DFT results

1. 4H-GeC in P63mc: PBEsol calculated direct band gap 3.128 eV
2. NaLi2F3 in No. 10: LDA calculated direct band gap 7.361 eV
3. BaSrZr2O6 in Cmmm: HSE06 calculated direct band gap 4.932 eV
4. gamma-CuI, -2.25% biaxial strain in (111), no Poisson relaxation: PBE0 calculated direct band gap 3.007 eV [experiment: unstrained CuI (sphalerite, F-43m): band gap = 2.95 eV (298 K, direct)]
5. Ga4Se3S in No. 156, +2% biaxial strain in (0001), no Poisson relaxation: optB86b-vdW calculated direct band gap 0.500 eV
6. AgPO3 in No. 160: PBE calculated direct band gap 1.621 eV
7. orthorhombic CsPbBr3 in No. 62: HSE06@PBE calculated direct band gap 3.749 eV
8. Mg3ZnO4 in No. 221, -0.8% isotropic strain within the (001) plane: LDA calculated direct band gap 3.504 eV
9. ScYAl2O6 in No. 155: PBE calculated direct band gap 4.002 eV
10. wurtzite MgO in No. 186, +2% isotropic strain within the (10-10) plane: HSE06@PBE calculated direct band gap 4.930 eV [experiment: unstrained MgO (rock-salt, Fm-3m): band gap = 7.8 eV (approximate)]
11. Sr3Hf2ZrO9 in No. 123: HSE06@PBE calculated direct band gap 5.721 eV
12. cubic BaZrO3 in Pm-3m, -1.5% biaxial strain in the (001) plane: AM05 calculated direct band gap 3.263 eV [experiment: unstrained BaZrO3 (cubic perovskite, Pm-3m): smallest direct gap = 4.89 eV (UV-visible transmittance)]
13. WMoO6 in No. 6: HSE06@PBE calculated direct band gap 3.903 eV
14. GaAl2P3 in No. 156: PBE calculated direct band gap 2.153 eV
15. BaCa2Bi2 in No. 164: GW (G₀W₀@PBE) calculated direct band gap 1.903 eV
16. WMoS4, sheet, -0.75% uniaxial strain in its plane, at right angles to a shortest lattice vector: PBE calculated direct band gap 1.825 eV
17. GeSiO4 in No. 216: LAK calculated direct band gap 4.955 eV
18. PbS, nanosheet: HSE06@PBE calculated direct band gap 2.317 eV
19. SnSiS2Se2, sheet: HSE06@PBE calculated direct band gap 1.443 eV
20. Cd5Hg3Te8 in Pm, Pm order with 50% unlike pairs: vdW-DF-cx calculated direct band gap 0.161 eV
21. C in Fd-3m, -1% uniaxial strain along [110]: PBE0@PBE calculated direct band gap 7.430 eV [experiment: unstrained C (diamond, Fd-3m): smallest direct gap = 7.02 eV (single crystal, 295 K, type IIb, optical)]
22. ZrSnS4 in No. 7: GW (G₀W₀@PBE) calculated direct band gap 1.117 eV
23. calcite-type GaBO3 in No. 167: LDA calculated direct band gap 4.303 eV
24. 2H-CuInO2, +2% axial strain in the [0001] direction: mBJ calculated direct band gap 1.510 eV
25. PbZrO3 in P4mm, -2% biaxial strain in the (001) plane: rev-vdW-DF2 calculated direct band gap 2.825 eV
26. CsNaO8I2 in R-3m: PBE0@PBE calculated direct band gap 5.248 eV
27. WMoSSe3 in No. 156, +3% [1-100]/[11-20] shear strain: GW (G₀W₀@LDA) (remark: doubtful) calculated direct band gap 1.268 eV
28. Li2O in Fm-3m, at 6 GPa: PBEsol calculated direct band gap 5.795 eV
29. Ga3AlAs4 in No. 8: PBE calculated direct band gap 0.676 eV [experiment: Ga0.75Al0.25As (alloy, F-43m): band gap = 1.81 eV (film, 300 K, direct, reflectivity)]
30. Ga2AlP3 in No. 119, +1% axial strain in the [100] direction: HSE06@PBE calculated direct band gap 2.420 eV
31. Ge5Si3 in No. 160, +1.5% isotropic strain within the (0001) plane: vdW-DF-cx calculated direct band gap 0.403 eV
32. Cd2SSe in P-4m2: GW (G₀W₀@PBE) calculated direct band gap 1.559 eV